DFT results

[PBEsol] KCdI2Br (P4/mmm): formation enthalpy = -1.1 eV/atom
[rVV10] intermetallic Co2NiIn (I4/mmm): magnetic moment per atom = 0.8 μB/atom
[PET-OMAD-S (machine-learned potential)] NiAs-type platinum monobismuthide, under an applied pressure of 1.5 GPa: cell volume per atom = 22 Å^3/atom [observed: PtBi (P63/mmc) at ambient pressure: volume 22.13 Å³/atom (diffraction)]
[PBEsol] GaSc4N5 (gallium scandium nitride) (I4/m): softest optical mode frequency at q = 0 (negative if unstable) = 100.0 1/cm, average electronic part of the relative permittivity = 10.75, directionally averaged long-wavelength refractive index = 3.278
[PBE] Sr3Zr2NbO9 (strontium zirconium niobium oxide) (P-3m1), uniaxial strain ε = +0.75% along [11-20]: a-axis length = 5.851 Å, c lattice constant = 7.141 Å, mass per unit volume = 5.325 g/cm³, average nearest-neighbour interatomic distance = 2.219 Å, maximum distance from Sr to its first-shell neighbors = 2.947 Å, avg. transverse strain ε_T = -0.229 %
[r2SCAN] CsKH6SnO6 (R3): a-axis length = 6.935 Å, mass per unit volume = 3.731 g/cm³, average nearest-neighbour interatomic distance = 1.297 Å
[PBEsol] intermetallic Ru2PtNi (P4/mmm), uniaxial strain ε = -2.4% along [100]: theoretical band-gap energy = 0.0 eV
[PBE] PdNiSi2 (palladium nickel silicide) (Pmc21), uniaxial [100] strain of -2.4%, laterally clamped: theoretical band-gap energy = 0.0 eV
[PET-OMat-S+D3(BJ) (machine-learned potential)] InGaTe2 (P-6m2) (remark: without LO-TO splitting): top zone-centre optical mode = 269 1/cm
[MACE-MPA-0 (machine-learned potential)] AgCrS2 (silver chromium disulfide) (C2/m), under biaxial strain of -1.2% in the (001) plane (remark: doubtful): energy difference ΔE with respect to the unstrained lattice = 2.382 meV atom⁻¹, mean biaxial stress (tension positive) = -1.564 GPa
[PBE] cubic strontium titanate, (001) biaxial strain, ε_∥ = +2.4%, ε_⊥ = 0 (remark: without LO-TO splitting): top zone-centre optical mode = 483 1/cm [observed: unstrained SrTiO3 (cubic perovskite, Pm-3m): highest zone-centre phonon 544 cm⁻¹ (single crystal, 300 K, infrared ellipsometry)]
[r2SCAN] face-centered cubic ruthenium: electronic DOS in a window of about ±0.4 eV centered on the Fermi energy = 1.042 states/eV per atom
[PBEsol] rutile hafnium oxide (P42/mnm) (remark: doubtful: it includes the strain energy of another functional's geometry): formation enthalpy = -3.5 eV/atom [observed: HfO2 (phase not stated): formation enthalpy -1146 kJ/mol, or -3.959 eV/atom]
[r2SCAN] Ni2Te3O9 (P63/m): magnetic moment per atom = 0.0 μB/atom
[PBE] Ta2O5 (tantalum pentoxide) (Cm), uniaxial strain ε = +1.6% along [001]: maximum distance from Ta to its first-shell neighbors = 2.293 Å, avg. transverse strain ε_T = -0.369 %
[r2SCAN] SnBi2Te4, sheet: E_vac − E_VBM = 5.2 eV